Computed values

| compound | space group | system | experiment | theory | calculated electronic band gap [eV] |
|---|---|---|---|---|---|
| chalcopyrite lithium gallium diselenide | - | (110) slab, 6.2 Å film | bulk LiGaSe2 (I-42d): band gap = 3.3 eV (powder, diffuse reflectance) | HSE06@PBE | 3.3 |
| wurtzite ZnS | P63mc | - | band gap = 3.91 eV (2H, 2 K, gap at Gamma) | PBEsol | 2.4 |
| Cu6Br2FI3 | P31m | - | - | HSE03 | 1.4 |
| Pb9Cd3Se4S2Te6 | C2/m | - | - | HSE06@PBE | 0.9 |
| cubic caesium lead chloride | Pm-3m | - | - | GW (G₀W₀@PBEsol) | 2.8 |
| Al4N3As | Amm2 | - | - | HSE03 | 0.0 |
| BaScGeSi | - | (010)-oriented slab, about 8 Å thick (on the ordered crystal's own axes) | - | PW91 | 0.0 |
| alpha′-digallium trisulfide | Cc | (010) slab, 13.1 Å film | bulk Ga2S3 (Cc): band gap = 3.2 eV | PBE | 1.7 |
| Ba2SrHfTi2O9 | Cmmm | - | - | HSEsol | 3.6 |
| CaCl2 | Fm-3m | (111) surface, 7.6 Å film | bulk CaCl2 (Pnnm): band gap = 10.5 eV (single crystal, XPS and quantum yield) | LDA | 5.0 |
| GeSi3H | - | two-dimensional crystal, with Cl for the outermost H | - | HSE06@PBE | 1.1 |
| ordered Sn0.5Ge0.25Si0.25 | - | (010)-oriented slab, about 8 Å thick (on the ordered crystal's own axes) | - | WC | 0.0 |